DFT results

Within GGA-PBE, SnCa (Cmcm) (+2% axial strain in the [001] direction) (remark: doubtful) is found to have an average electron speed at the Fermi level of 3.930 10⁵ m/s. Within DFT-LDA, carbon dioxide (CO₂) (P6₄22) is found to have a volume of 8 Å3/atom. Measurements on CO2 (Pa-3) find a volume of 14.82 Å³/atom (150 K, diffraction). Within PBEsol+D3(BJ), gallium arsenide (GaAs) (F4̄3m) (lattice fixed to that of GaP) is found to have a hole effective mass mh* harmonically averaged over directions of 0.134 m0. As measured, unstrained GaAs (F-43m) has a hole mass of 0.51 m_e (300 K). Cu₄KAs₂ (R3̄m) was studied in PET-OMAD-S (machine-learned potential), where its volume equals 18 Å3/atom. demicheleite-(Cl) (bismuth sulfochloride) (+1.5% biaxial strain parallel to (001)) was studied in DFT-LDA, where its total energy per atom referenced to zero strain equals 1.851 meV per atom and its mean biaxial stress (tension positive) equals 0.816 GPa. CuKBrI (R3m) (1.5 GPa) was studied in GLLB-SC, where its calculated band gap equals 3.5 eV. Zn₂Cu₃ (R3̄m) was studied in GGA-PBE (remark: doubtful), where its N(E) within ~0.2 eV of EF equals 0.344 states/eV per atom. Within GGA-PBEsol, Ga₄CdMgO₈ (F4̄3m) is found to have a lattice parameter a of 8.511 angstrom, a ρ_calc of 5.857 g/cm3, an average nearest-neighbor distance of 2.009 angstrom, a shortest Cd nearest-neighbour distance of 2.104 angstrom and a distance from cadmium to the furthest atom in its first coordination sphere of 2.104 angstrom. Within GGA-PBE, Ni2GeSi (Pmc21) (-3% biaxial strain in the (001) plane) is found to have a total DOS at the Fermi energy of 0.261 states/eV per atom. Within GGA-PBEsol, Fe₂BaPAs (I4mm) (+1.2% axial strain in the [110] direction) is found to have a volume of 18 Å3/atom. Within GGA-PBE, Si3CGe2 (Imm2) (-2% uniaxial strain along [010]) is found to have a volume of 17 Å3/atom. Within GGA-PBEsol, ZnCuO₂ (P3m1) (remark: doubtful) is found to have a largest atomic spin magnetic moment of 0.132 μB.